| formula | symmetry | case | functional | remark | result | experiment |
|---|---|---|---|---|---|---|
| Fe | Fm-3m | - | DFT-PBEsol | doubtful | maximum site-projected spin moment 0.377 Bohr magnetons | Fe (γ (fcc), Fm-3m): ordered moment 0.7 μB (for Fe, approximate, metastable γ-Fe at low temperature) |
| MgAg$_{3}$Ga$_{3}$ | R$\bar{3}$ | neutral point defect V$_\text{Ag}$, supercell of 28 atoms | DFT (r2SCAN) | - | N(E) within ~0.4 eV of E$_{F}$ 0.255 states/eV per atom | - |
| In$_{5}$N$_{3}$P$_{2}$ | R3m | - | DFT-PBEsol | - | bulk modulus K 94 GPa | - |
| Ag$_{2}$PdSnF$_{8}$ | P$\bar{1}$ | (110) slab, 7.5 Å thick film | vdW-DF-cx | - | ionisation energy 6.59 eV | - |
| D024 ZrPt$_{3}$ | - | (0001) slab, 20.8 Å thick film | PET-OMAD-S (machine-learned potential) | - | E$_{surf}$ 1.85 J m-2 | - |
| AgGaSn$_{2}$ | P4/mmm | - | TM | - | N(E) within ~0.4 eV of E$_{F}$ 0.398 states/eV per atom | - |
| Ca$_{2}$Pd$_{3}$Sb$_{2}$ | C2/m | - | DFT-PBEsol | - | atomic volume 21.1 A^3/atom | - |
| InAl$_{4}$Sb$_{5}$ | I$\bar{4}$m2 | - | HISS+SOC | - | computed VBM–CBM gap 1.60 eV | - |
| Y$_{2}$GeCl$_{2}$ | R$\bar{3}$m | two-dimensional (2D) nanosheet, layer count 1 | DFT (LDA) | - | electron affinity 4.51 eV | - |
| Zr$_{2}$Pd$_{2}$Cu$_{2}$GaAl | P$\bar{4}$m2 | neutral point defect Pd$_\text{Ga}$, supercell of 32 atoms | DFT (r2SCAN) | - | N(E) within ~0.4 eV of E$_{F}$ 0.473 states/eV per atom | - |
| YFeIrSi2 | I-4m2 | - | DFT-PBEsol | - | atomic volume 15.4 A^3/atom | - |
| Rb$_{2}$Na$_{2}$ThO$_{4}$ | C2/m | point defect Ba$_\text{Na}$, substituted fraction x = 1/6 | DFT-PBEsol | - | substitution energy E$_{sub}$ -0.56 eV | - |
| AuAg$_{2}$InSn | Fmm2 | - | MS2 | - | N(E) within ~0.4 eV of E$_{F}$ 0.371 states/eV per atom | - |
| TiNb7 | I4/mmm | Sn substituting for Nb (site 2 of 3), 1 in 28 | hybrid DFT (HSE06) | - | N(E) within ~0.4 eV of E$_{F}$ 1.043 states/eV per atom | - |
| Fe$_{2}$Ni$_{3}$Cu | P4/mmm | (110) slab, 3.5 Å thick film | DFT-PBEsol | - | E$_{surf}$ 2.56 J m-2 | - |
| Rh3Cu2Ag2 | Cmcm | - | MACE-MPA-0 (machine-learned potential) | - | bulk modulus K 129 GPa | - |
| CsRb$_{4}$F$_{5}$ | C2/m | (010) slab, 8.0 Å thick film | r2SCAN+D3(BJ)-ATM | - | E$_{surf}$ 0.42 J m-2 | - |
| MnFe$_{5}$CoNi | Immm | neutral point defect H$_\text{i}$, supercell of 32 atoms | r2SCAN+rVV10 | - | N(E) within ~0.4 eV of E$_{F}$ 0.653 states/eV per atom; spin polarization near E$_{F}$ -46.13 %; net spin magnetisation per cell 77.49 Bohr magnetons; maximum site-projected spin moment 3.047 Bohr magnetons | - |
| CrB-type ZrSi | - | point defect Mn$_\text{Zr}$, substituted fraction x = 1/12 | DFT (r2SCAN) | - | N(E) within ~0.4 eV of E$_{F}$ 0.332 states/eV per atom; spin polarization near E$_{F}$ 2.41 %; net spin magnetisation per cell 3.451 Bohr magnetons; maximum site-projected spin moment 3.814 Bohr magnetons | - |
| BaMnPtO$_{6}$ | P312 | - | LDA+U | - | net magnetization 0.12 μ_B/atom | - |
| Hf$_{3}$TiS$_{2}$Se$_{6}$ | C2/m | neutral point defect V$_\text{Hf}$ (next to 4 S and 2 Se), pure-element reservoirs, 36-atom supercell | MS-B86bl | doubtful: it includes the strain energy of another functional's geometry | ΔE$_{f}$ 7.67 eV | - |
| Nb$_{2}$SnO$_{6}$ | C2/m | - | SevenNet-l3i5 (machine-learned potential) | - | atomic volume 14.9 A^3/atom | Nb2SnO6 (C2/c): volume 12.87 Å³/atom (diffraction) |
| Au3Cu7 | C2/m | - | EAM (force field) | - | atomic volume 13.2 A^3/atom | - |
| BaLaAl2O6 | P4/mmm | - | TM | - | N(E) within ~0.4 eV of E$_{F}$ 0.627 states/eV per atom | - |